CsLaZnTe3 (Cmcm): calculated and measured properties

### Band gap
| source | value | notes |
|---|---|---|
| HSEsol | 2.21 eV | calculated |
| LDA | 1.44 eV | calculated |
| r2SCAN | 1.99 eV | calculated |
| HSE06 | 2.32 eV | calculated |
| optB86b-vdW | 1.53 eV | calculated |
| r2SCAN+rVV10 | 1.93 eV | calculated |
| G0W0 with spin-orbit coupling | 2.51 eV | calculated |
| r2SCAN+SOC | 1.77 eV | calculated |
| PBEsol | 1.51 eV | calculated |
| evGW0 | 2.93 eV | calculated |
| DD-r2SCANH | 2.89 eV | calculated |
| an optimally tuned hybrid with spin-orbit coupling | 2.57 eV | calculated |
| DD-r2SCANH with spin-orbit coupling | 2.55 eV | calculated |
| PBE | 1.59 eV | calculated |
| experiment | 2.12 eV | orthorhombic, approximate |

### Density
| source | value | notes |
|---|---|---|
| PBEsol | 5.3 g/cm³ | calculated |
| HSE06 | 4.97 g/cm³ | calculated |
| HSE06+D3 | 5.53 g/cm³ | calculated |
| HSEsol | 5.23 g/cm³ | calculated |
| r2SCAN+rVV10 | 5.22 g/cm³ | calculated |
| r2SCAN | 5.01 g/cm³ | calculated |
| PBE | 4.91 g/cm³ | calculated |
| experiment | 5.248 g/cm³ | orthorhombic, 153 K, calculated from X-ray cell |

### Volume
| source | value | notes |
|---|---|---|
| HSE06+D3 | 36.05 Å³/atom | calculated |
| r2SCAN+rVV10 | 38.2 Å³/atom | calculated |
| PET-MAD-S 1.6 (machine-learned potential) | 39.46 Å³/atom | calculated |
| SevenNet-l3i5 (machine-learned potential) | 40.44 Å³/atom | calculated |
| PBEsol | 37.59 Å³/atom | calculated |
| HSE06 | 40.1 Å³/atom | calculated |
| HSEsol | 38.11 Å³/atom | calculated |
| r2SCAN | 39.74 Å³/atom | calculated |
| PBE | 40.56 Å³/atom | calculated |
| experiment | 37.97 Å³/atom | 153 K, diffraction |